First-principles data

r²SCAN run on VMnCuO4 (Cmcm) finished: mean atomic volume = 11.4 A^3/atom; vs measured: volume 11.67 Å³/atom (293 K, diffraction)